{"formula": "cattierite (CoS2)", "xc": "r2SCAN meta-GGA", "bulk modulus [GPa]": 116, "lab value": "bulk modulus 94 GPa (X-ray diffraction in a diamond anvil cell)"}